When Ir5Ru3 (P4/mmm, no. 123) is calculated with SevenNet-l3i5 (machine-learned potential), the elastic constant C44 is 174.7 GPa, the ν_VRH is 0.337, the aggregate compressional wave velocity VP is 5.260 km/s, the aggregate shear-wave velocity VS is 2.607 km/s and the ΘD (elastic) is 359.0 K.
We ran PBEsol on Cd3WN4 (I-42m, no. 121) and found that its atomic volume is 15 Å³/atom.
We ran r²SCAN+SOC on BaAg2PtAu (I4mm, no. 107) (in the BaMg2PtAu lattice) and found that its D(E) averaged from about 0.2 eV below to about 0.2 eV above EF is 0.346 states/eV per atom.
We ran PBEsol on Hf4NbVC6 (C2/m, no. 12) and found that its atomic volume is 11 Å³/atom.
When SnGe4Pb (P3m1, no. 156) is calculated with r²SCAN (remark: without LO-TO splitting), the ω_max(Γ) is 253 cm-1.
We ran r²SCAN on CsC2N2Br (R-3m, no. 166) (remark: without LO-TO splitting) and found that its ω_max(Γ) is 2207 cm-1.
When Li2Ta2SeS3 (P3m1, no. 156) (under uniaxial strain of +0.75% in the [1-100] direction) is calculated with r²SCAN, the atomic volume is 16 Å³/atom.
We ran PBEsol on Pd7Zn (Fm-3m, no. 225) (remark: without LO-TO splitting) and found that its ω_max(Γ) is 248 cm-1.
We ran PBEsol on CrZnSn2O6 (R3) (remark: doubtful) and found that its spin polarization near EF is 15.14 %.
Experimentally, PtN2 (Pa-3) has a = 4.804 Å (synchrotron X-ray diffraction). We ran r²SCAN on pyrite-type platinum pernitride and found that its a is 4.821 Å, its D_calc is 13.23 g/cm3, its mean distance to the closest neighbouring atom is 1.639 Å, its shortest N–neighbor distance in the first coordination shell is 1.417 Å and its first-shell N bond distance (max.) is 1.417 Å.
When MoPt3 (R-3m) is calculated with r²SCAN, the ΔHf is -0.2 eV/atom.
When CsAgPbF6 (P312, no. 149) is calculated with PBEsol, the calculated smallest direct gap is 1.085 eV.